We ran mBJ on neutral H at an interstitial site in ZnMgO2 (R-3m) (28-atom cell) and found that its computed widest DOS gap near the Fermi level E_F is 4.181 eV and its computed E_LUMO − E_HOMO is 0.000 eV. In experiments on ZnMgO2 (alloy, P63mc), the band gap is 4.5 eV (film).
We ran LDA on a neutral vacant Ti site (next to 3 C and 3 N) in Ti4CN3 (R-3m) (32-atom cell, from the pure elements) (remark: doubtful: it includes the strain energy of another functional's geometry) and found that its formation enthalpy is 6.3 eV.
When GaInSe2 (P63mc) is calculated with PBE+D3(BJ), the computed minimum direct energy gap is 0.395 eV.
We ran HSE06 on Hg2SeTe (P3m1) and found that its computed widest DOS gap near the Fermi level E_F is 0.204 eV and its computed E_LUMO − E_HOMO is 0.204 eV.
When the (11-20) surface of CuPt-type Ga2AsSb (4.2 Å film) is calculated with LDA, the electron affinity χ is 4.1 eV.
When Ti2CN (R-3m) is calculated with r2SCAN+rVV10, the average DOS within approximately ±0.2 eV of the Fermi level is 0.321 states/eV per atom and the Fermi velocity averaged over the Fermi surface is 6.222 10⁵ m/s.
We ran PBE on the (100) surface of CoRuSi2 (P21) (13.8 Å film) and found that its surface formation energy is 2.4 J/m2.
When neutral H at an interstitial site in MoWTa (I4mm) (27-atom cell) is calculated with r2SCAN, the average DOS within approximately ±0.4 eV of the Fermi level is 0.374 states/eV per atom.
We ran WC on the (100) surface of D023-Ga3Zr (4.0 Å film) (remark: doubtful) and found that its average DOS within approximately ±0.2 eV of the Fermi level is 0.525 states/eV per atom.
When the (010) surface of YCN (C2/m) (7.4 Å film) is calculated with HSE06, the computed band-gap energy is 1.0 eV.
We ran PBEsol on the (110) surface of NiCo2Si6 (Immm) (9.2 Å film) (remark: doubtful: it includes the strain energy of another functional's geometry) and found that its surface formation energy is 1.6 J/m2.
When Al3Ru2Ni (P-3m1) is calculated with revPBE (remark: doubtful: it includes the strain energy of another functional's geometry), the heat of formation is -0.7 eV atom⁻¹.
When the (100) surface of SnSiO4 (Pmn21) (4.4 Å film) is calculated with r2SCAN, the surface formation energy is 1.8 J/m2.
We ran r2SCAN on the (010) surface of Nb2Ta2HfC5 (Imm2) (6.7 Å film) and found that its WF is 3.4 eV.
When a neutral P-on-Ga antisite (site 1 of 2) in AlGa2In2P5 (Cm) (30-atom cell, from the pure elements) is calculated with PBE+D3(BJ) (remark: doubtful: it includes the strain energy of another functional's geometry), the formation enthalpy is 2.6 eV.
When the (11-20) surface of InGaNSb (P3m1) (3.9 Å film) is calculated with vdW-DF-C09, the computed minimum direct energy gap is 1.415 eV.
We ran PBE on a (001) film of NiH (nickel monohydride) (about 7 Å thick, with Co for the outermost Ni) and found that its WF is 4.8 eV.
We ran r2SCAN on a neutral Se vacancy in a sheet of PtSe2 (36-atom cell, Pt-rich) (remark: doubtful: it includes the strain energy of another functional's geometry) and found that its formation enthalpy is 1.5 eV.
We ran r2SCAN on Al6As2PSb3 (P31m) and found that its heat of formation is -0.4 eV atom⁻¹.
We ran PBE on Ge-site Ga (site 1 of 3) in SnGe3C4 (Pm) (1 in 12) and found that its cell parameter a is 5.774 angstrom, its b lattice parameter is 3.335 angstrom, its unit-cell parameter c is 6.028 angstrom, its mean dopant-site bond length (CN = 3) is 2.061 angstrom and its volume change per atom is 0.187 %.
We ran WC on Sr5Si2Se (P4/mmm) and found that its average DOS within approximately ±0.4 eV of the Fermi level is 0.626 states/eV per atom.
When a neutral vacant Rh site in RhAl2 (P4/mmm) (24-atom cell) is calculated with PW91, the average DOS within approximately ±0.4 eV of the Fermi level is 0.393 states/eV per atom.
We ran WC on a neutral vacant Sn site in SnGe3 (R3m) (28-atom cell, Sn-rich) (remark: doubtful: it includes the strain energy of another functional's geometry) and found that its formation enthalpy is 1.8 eV.
When a neutral Ge vacancy in GeSi2N4 (Cc) (28-atom cell, from the pure elements) is calculated with PBE (remark: doubtful: it includes the strain energy of another functional's geometry), the formation enthalpy is 7.3 eV.
When Al5P3As2 (Imm2) is calculated with LDA, the computed minimum direct energy gap is 1.245 eV.
We ran PET-OMat-S (machine-learned potential) on Cd3MgS4 (Pm-3m) and found that its largest normal-mode wavenumber at the simulation cell's Brillouin-zone center is 258.5 cm-1 and its enthalpy of mixing ΔH_mix from the Fm-3m end members CdS and MgS is 18.35 meV atom⁻¹.
We ran r2SCAN on the (11-20) surface of ScAlN2 (R3m) (11.5 Å film) and found that its computed band-gap energy is 2.3 eV.
We ran LDA on the (11-20) surface of 9R-zinc monosulfide (7.5 Å film) and found that its electron affinity χ is 3.7 eV. When ZnS (cubic, F-43m) is measured, the electron affinity is 3.9 eV (298 K).
We ran LDA on a sheet of 2H-WSSe (2 layers) (remark: doubtful) and found that its ionization potential is 4.6 eV.
We ran PBEsol on SnMg2SiN4 (P21) and found that its atomic volume is 12 A^3/atom.
When the (010) surface of RbCuBr3 (Pbcn) (6.1 Å film) is calculated with PBEsol (remark: not the ground state), the maximum site-projected spin moment is 0.427 μ_B.
When a sheet of GeBi2Se2Te2 (R3m) (1 layer) is calculated with vdW-DF-C09 (remark: doubtful), the ionization potential is 5.4 eV.